Simulation summary

Within DFT (PBEsol), LaPtPb2 in P4/nmm is found to have a V/N of 26.2 Å^3/atom.
HfAu4 in I4/m was studied in r²SCAN+SOC, where its density of states N(E) averaged over approximately EF ± 0.2 eV equals 0.239 states/eV per atom.
Within hybrid DFT (HSE06), Ni10HgAu in C2/m (+6.75% shear strain between [010] and [100]) (remark: doubtful: the cell isn't fully relaxed) is found to have a density of states N(E) averaged over approximately EF ± 0.4 eV of 0.249 states/eV per atom, a spin polarisation in the vicinity of the Fermi level of -8.02 %, a maximum spin magnetic moment on a single atom of 0.944 μ_B, an elastic strain energy of -27.05 meV/atom and a shear stress τ of 5.436 GPa.
C20H16Br2 in P-1 was studied in r²SCAN+rVV10, where its electron effective mass m* equals 1.52 m_e.
Y2ScInP4 in I-4m2 was studied in DFT (r2SCAN), where its calculated density equals 4.424 g/cm^3, its average nearest-neighbour interatomic distance equals 2.739 Å, its a-axis length equals 5.586 Å, its unit cell dimension c equals 11.10 Å and its ⟨d⟩ from the P site to its 6 NNs equals 2.788 Å.
WCo7 in Fm-3m (at the lattice parameters of WCu7) was studied in DFT (r2SCAN), where its calculated bandgap energy equals 0.00 eV.
Within DFT (r2SCAN), Ag2CuAlTe4 in I-4 is found to have a V/N of 29.2 Å^3/atom.
Within PET-MAD-S 1.6 (machine-learned potential), Ni2Si in Pnma (-2.25% biaxial strain in the (100) plane) is found to have a V/N of 10.4 Å^3/atom. In the lab, unstrained Ni2Si (Pnma) shows a volume of 10.92 Å³/atom (diffraction).
Within DFT (PBEsol), LaLiF4 in P4/mmm (remark: doubtful) is found to have a direction-averaged hole mass mh (harmonic mean) of 2.683 m_e.
MnCo in P4/mmm was studied in WC (remark: not the ground state; doubtful: it includes the strain energy of another functional's geometry), where its enthalpy of formation equals 0.00 eV/atom.
Within DFT (PBEsol), Co3Cu2AgSb6 in R-3 is found to have a density of states N(E) averaged over approximately EF ± 0.4 eV of 0.623 states/eV per atom.
Ti2Co4InAl in P4/mmm was studied in DFT (PBEsol), where its density of states N(E) averaged over approximately EF ± 0.2 eV equals 0.636 states/eV per atom, its spin polarisation in the vicinity of the Fermi level equals 38.65 % and its maximum spin magnetic moment on a single atom equals 0.453 μ_B.
C14H24Pb2 in C2/m was studied in r²SCAN+D3(BJ), where its V/N equals 10.8 Å^3/atom.
TiMnCo4 in F-43m ((001) in-plane biaxial strain of +1.5%) was studied in DFT (PBEsol), where its V/N equals 11.8 Å^3/atom.
C4H11NO2Se in Pmn21 was studied in HSE06+D3, where its calculated density equals 1.793 g/cm^3, its average nearest-neighbour interatomic distance equals 1.187 Å, its a-axis length equals 7.787 Å, its b lattice parameter equals 6.660 Å, its unit cell dimension c equals 6.575 Å and its ⟨d⟩ from the Se site to its 4 NNs equals 1.757 Å.
arsenic triselenide in C2/m was studied in rev-vdW-DF2, where its electron effective mass m* equals 0.11 m_e. In experiments on As2Se3 (phase not stated), the electron mass is 0.36 m_e.
Within DFT (PBEsol), gallium phosphide in R-3m ([11-20]–[1-100] shear strain: +3%) (remark: without LO-TO splitting) is found to have a maximum zone-center phonon frequency (no LO-TO splitting) of 459 cm-1. In the lab, unstrained GaP (zinc blende, F-43m) shows a highest zone-centre phonon of 367 cm⁻¹ (Raman spectroscopy).
Cu3Se2 in R32 was studied in r²SCAN+SOC, where its V/N equals 16.8 Å^3/atom. Experiment gives Cu3Se2 (P-421m) a volume of 17.56 Å³/atom (diffraction).
Within rev-vdW-DF2, Si2S3 in P-31m is found to have an enthalpy of formation of -0.44 eV/atom.
TaRh in P4/nmm was studied in PET-OMat-S (machine-learned potential) (remark: without LO-TO splitting), where its maximum zone-center phonon frequency (no LO-TO splitting) equals 197 cm-1.
Co2PtSiGe in Amm2 (at 2 GPa) was studied in PBEsol+DMFT, where its calculated bandgap energy equals 0.00 eV.
Pd2Ge3 in P63/mmc was studied in HSEsol, where its density of states N(E) averaged over approximately EF ± 0.2 eV equals 0.272 states/eV per atom.
Zr5Al2Ge3 in R-3m was studied in PET-OMat-S (machine-learned potential), where its enthalpy of formation equals -0.44 eV/atom.
Within hybrid DFT (HSE06), CsMnSb in P4/nmm is found to have a calculated bandgap energy of 1.41 eV.